Simulation summary

Q: What does Tersoff (force field) give for R8 Ge (remark: doubtful: it relaxed to a cell whose proportions differ from the given one's by over 8%)?
A: The volume is 20.7 Å³/atom.
In the lab, Ge (Fd-3m) shows a volume of 22.64 Å³/atom (298 K, diffraction).

Task: estimate the r2SCAN result for GeSb2Se2Te2 (R-3m, #166) (-3% biaxial strain in the (0001) plane).
Answer: volume 26.6 Å³/atom

Task: estimate the PBEsol result for GaAlN2 (R-3m) (-1% biaxial strain in the (0001) plane).
Answer: static permittivity 27.4

Task: estimate the TPSS result for ordered Hf0.5Zr0.5GeO4 (P2, #3) (remark: doubtful: it includes the strain energy of another functional's geometry).
Answer: energy of formation -2.52 eV/atom

Task: estimate the LDA result for WReSTe3 (P3m1, #156).
Answer: density of states within about 0.2 eV of the Fermi level 0.552 states/eV per atom

Q: What does PBEsol give for TiPtSi (F-43m)?
A: The shear modulus (Hill average) is 74.01 GPa, the Young's modulus (Hill average) is 195.3 GPa, the elastic constant C11 is 246.5 GPa, the elastic constant C12 is 146.7 GPa and the elastic constant C44 is 96.36 GPa.

Q: What does LDA give for BaMnSb2 (I4/mmm) (+2.4% biaxial strain in the (100) plane, other dimensions held)?
A: The net moment is 0.00 μB/atom.

Task: estimate the PBE result for Fe5Ni3Pt2 (R-3m, #166).
Answer: volume 12.8 Å³/atom

Task: estimate the PBE result for HfTiTaN3 (P3m1, #156).
Answer: density of states within about 0.2 eV of the Fermi level 0.367 states/eV per atom

Task: estimate the HSEsol result for zinc-blende GaP (F-43m, #216).
Answer: theoretical band gap 2.26 eV
Measurements on it find a band gap of 2.2 eV.

Task: estimate the r2SCAN result for Na2Mn3Ge5O14 (P-1, #2).
Answer: net moment 0.21 μB/atom

Q: What does PET-OMAD-S (machine-learned potential) give for 15R-ZnS?
A: The volume is 19.2 Å³/atom.
Experiment gives it a volume of 19.85 Å³/atom (15-layer polytype, diffraction).